{"formula": "rhombohedral tungsten(IV) sulfide", "case": "sheet, 2 layers", "xc": "PBE+D3(BJ)", "remark": "doubtful", "ionization potential (IP) [eV]": 5.2, "lab value": "WS2 (R3m): ionisation energy 5.74 eV (film, 1 layer)"}
{"formula": "AlBN2", "case": "(11-20) film, about 9 Å thick ({110} on the underlying cubic axes), with As for the outermost N", "xc": "HSE06@PBE", "ionization potential (IP) [eV]": 5.9}
{"formula": "Al₃As₄Ga", "sg": "Cm, No. 8", "xc": "LDA", "ρ_calc [g/cm³]": 4.180, "average nearest-neighbor distance ⟨dNN⟩ [Å]": 2.437, "unit-cell edge length a [Å]": 14.78, "b-axis lattice constant [Å]": 3.976, "c [Å]": 6.880, "conventional unit cell angle β [degrees]": 117.7}
{"formula": "AlAsInP", "sg": "P3m1, No. 156", "case": "Al-site Pb, 1 in 9", "xc": "PBEsol", "unit-cell edge length a [Å]": 4.104, "c [Å]": 6.746, "average distance from the dopant site to its 4 nearest neighbors [Å]": 2.745, "ΔV/V (per-atom volumes) [%]": 2.268}
{"formula": "Rh₃Th", "sg": "Pm3̄m, No. 221", "case": "neutral Th-on-Rh antisite, 32-atom cell", "xc": "r2SCAN+D3(BJ)", "density of states N(E) averaged over approximately EF ± 0.4 eV [states/eV per atom]": 0.762}
{"formula": "HfZr2Se6", "sg": "R-3", "case": "sheet, 1 layer", "xc": "r2SCAN+D3(BJ)", "ionization potential (IP) [eV]": 6.0}
{"formula": "Ba3SrSn4O12", "sg": "Im-3m", "xc": "PBEsol", "E_form [eV per atom]": -2.3}
{"formula": "tetragonal barium dioxide(001) surface", "sg": "I4/mmm, No. 139", "case": "13.7 Å film", "xc": "r2SCAN+rVV10", "conduction band minimum below the vacuum level [eV]": 1.9}
{"formula": "hafnium titanate(110) surface", "sg": "Pmc2₁, No. 26", "case": "7.1 Å film", "xc": "LDA", "remark": "doubtful: it includes the strain energy of another functional's geometry", "E_surf [J/m^2]": 0.6}
{"formula": "AlCNbSi", "sg": "R3m, No. 160", "case": "neutral Si-on-Al antisite, 28-atom cell", "xc": "vdW-DF-cx", "density of states N(E) averaged over approximately EF ± 0.4 eV [states/eV per atom]": 0.281}
{"formula": "As₂GaIn₃Sb₂", "sg": "Cm, No. 8", "xc": "PET-MAD-S 1.6 (machine-learned potential)", "volume per atom [Å³ per atom]": 30}
{"formula": "potassium bismuthate", "sg": "R3̄, No. 148", "xc": "PBEsol+D3", "E_form [eV per atom]": -1.2}
{"formula": "Hf2GaSb3", "sg": "P-4m2", "xc": "PBEsol", "density of states N(E) averaged over approximately EF ± 0.4 eV [states/eV per atom]": 0.374}
{"formula": "Ag₆GaSn", "sg": "P6̄m2, No. 187", "xc": "r2SCAN", "calculated bandgap [eV]": 0.0}
{"formula": "PtS₄Sn", "sg": "C2/m, No. 12", "case": "sheet, 1 layer", "xc": "r2SCAN+rVV10", "ionization potential (IP) [eV]": 6.4}
{"formula": "S₂SiTa₂", "sg": "R3̄m, No. 166", "case": "sheet, 2 layers", "xc": "PBE", "WF [eV]": 5.1}
{"formula": "ZrTiPt2Si4", "sg": "Pm", "case": "neutral Si vacancy (site 1 of 4), 32-atom cell", "xc": "PBE", "remark": "doubtful: the average over energy may be far from the value at the Fermi level itself, and can even change the other way", "density of states N(E) averaged over approximately EF ± 0.4 eV [states/eV per atom]": 0.453}
{"formula": "GeO₄Sn", "sg": "Cmmm, No. 65", "case": "neutral Ge-on-Sn antisite, 24-atom cell", "xc": "mBJ", "calculated largest spacing between adjacent energy levels near the Fermi level [eV]": 2.540, "calculated HOMO-LUMO energy gap ΔEHL [eV]": 2.540}
{"formula": "W2SSe3", "sg": "P-6m2", "xc": "PBE+D3(BJ)", "unit-cell edge length a [Å]": 3.246, "c [Å]": 25.25}
{"formula": "FeNi(001) surface", "sg": "C2/m, No. 12", "case": "17.0 Å film", "xc": "PBEsol", "density of states N(E) averaged over approximately EF ± 0.2 eV [states/eV per atom]": 0.893, "spin polarization near the Fermi level [%]": -60.03, "largest single-site spin moment (m_max) [μ_B]": 2.875}
{"formula": "BiSb₅Te₉", "sg": "P1, No. 1", "xc": "r2SCAN+rVV10", "calculated largest spacing between adjacent energy levels near the Fermi level [eV]": 0.339, "calculated HOMO-LUMO energy gap ΔEHL [eV]": 0.339}
{"formula": "vacancy-ordered double perovskite cesium chlorostannate(111) surface", "sg": "Fm3̄m, No. 225", "case": "18.6 Å film", "xc": "PBEsol+D3(BJ)", "calculated bandgap [eV]": 2.8, "lab value": "bulk Cs2SnCl6 (cubic vacancy-ordered perovskite, Fm-3m): optical gap 4.4 eV (powder, optical absorption)"}
{"formula": "Ti3NbCN3", "sg": "R3m", "case": "neutral Ti-on-Nb antisite, 32-atom cell", "xc": "r2SCAN", "density of states N(E) averaged over approximately EF ± 0.4 eV [states/eV per atom]": 0.371}
{"formula": "Ge₂PdPt", "sg": "Pmc2₁, No. 26", "xc": "PET-OMat-S (machine-learned potential)", "E_form [eV per atom]": -0.5}